Computed values

Calculations on YTlO3 [R32] with MACE-MPA-0 (machine-learned potential) yield a bulk modulus of 128 GPa.
Calculations on FeSi-type RuSi [P213] with PBE (remark: doubtful: the gap is so narrow that the bands may be inverted) yield a mean electron effective mass of 1.02 electron masses.
Calculations on the tantalum niobium nitride TaNbN2 [P-6m2] ((0001) biaxial strain, ε = -2.4%) with MACE-MPA-0 (machine-learned potential) yield an energy relative to the unstrained cell of 32.58 meV/atom and a mean in-plane stress, positive in tension of -20.49 GPa.
Calculations on GaAlPSb [Pmm2] (lattice fixed to that of GaAlAsSb) with PBEsol yield a mean distance to the nearest neighbour of 2.513 Å and a mean distance from the P site to its 4 nearest neighbours of 2.472 Å.
With GFN1-xTB (tight binding), we obtain for GaAl3As4 [P-3m1] (-3.6% biaxial strain in the (11-20) plane) (remark: doubtful: it relaxed to a cell whose proportions differ from the given one's by over 8%) a volume of 17.1 Å³ per atom.
With LDA, we obtain for a two-dimensional structure of gallium selenide GaSe (uniaxially strained by +1% along a shortest lattice vector) a lowest optical phonon at the zone centre (negative if imaginary) of 54.11 cm⁻¹.
With rev-vdW-DF2, we obtain for the zinc tin oxide ZnSn3O4 [P4mm] a volume of 17.7 Å³ per atom.
Calculations on the indium aluminum nitride InAl2N3 [Cmc2_1] with PBE0@PBE yield a calculated smallest direct gap of 4.125 eV.
With EAM (force field), we obtain for Ag [R-3m] a volume of 17.0 Å³ per atom. When Ag (Fm-3m) is measured, the volume is 17.05 Å³/atom (293 K, diffraction).
Calculations on K2SnCl6 [Fm-3m] (at 1 GPa) with PBEsol yield a volume of 25.8 Å³ per atom. When K2SnCl6 (Fm-3m) at ambient pressure is measured, the volume is 27.64 Å³/atom (diffraction).
With rigid-ion Morse (force field), we obtain for MgZnO2 [R-3m] (+0.8% biaxial strain in the (0001) plane) an energy relative to the unstrained cell of 1.343 meV/atom and a mean in-plane stress, positive in tension of 2.858 GPa.
With PBE+U, we obtain for the calcium molybdenum chromium oxide Ca2MoCrO6 [P4/mmm] a net magnetic moment of 0.00 μB per atom.
Calculations on NaCl-type YBi with r2SCAN+SOC yield a bulk modulus of 59 GPa.
Calculations on Fe3Pt2Ni3 intermetallic [P4mm] with EAM (force field) yield a lowest optical phonon at the zone centre (negative if imaginary) of 92.06 cm⁻¹.
With PBE+D3(BJ), we obtain for berndtite (SnS2) [P-3m1] (+3% biaxial strain in (0001), no Poisson relaxation) (remark: doubtful) a static dielectric constant of 16.3. Experimentally, unstrained SnS2 (P-3m1) has a static permittivity of 6.2 (along c).
Calculations on Mn3Co2Ni intermetallic [P4/mmm] with WC yield a calculated band gap of 0.00 eV.
Calculations on K3Cl2Br [P-3m1] ((0001) biaxial strain, ε = +1%) with LDA (VWN) yield a mean electron effective mass of 0.36 electron masses.
With LDA, we obtain for NaCl-type InAs (uniaxial strain ∥ [110]: -0.8%) a density of states within about 0.2 eV of the Fermi level of 0.560 states/eV per atom and a mean Fermi velocity of 8.536 10⁵ m/s.
Calculations on alpha-CoSO4 with PET-OMat-S (machine-learned potential) yield a volume of 11.5 Å³ per atom. Experiment gives CoSO4 (Pnma) a volume of 11.45 Å³/atom (diffraction).
With PBE, we obtain for SnSi6C7 [R3m] (uniaxially strained by +2.4% along [0001], zero transverse strain) a calculated smallest direct gap of 2.176 eV.
Calculations on SbFeO2F2 [C2/c] ((100) biaxial strain, ε = +2%) with LAK yield a largest spin moment on one atom of 4.208 μB.
With r2SCAN, we obtain for Nb3Sn intermetallic [Pm-3m] (3 GPa) a density of states within about 0.2 eV of the Fermi level of 0.932 states/eV per atom and a mean Fermi velocity of 3.101 10⁵ m/s.
With LAK, we obtain for Hf2CN [Fd-3m] (remark: doubtful: it includes the strain energy of another functional's geometry) a formation energy of -1.52 eV per atom.
With PBE, we obtain for the molybdenum silicide Mo3Si [Fm-3m] a lowest optical phonon at the zone centre (negative if imaginary) of 159.3 cm⁻¹.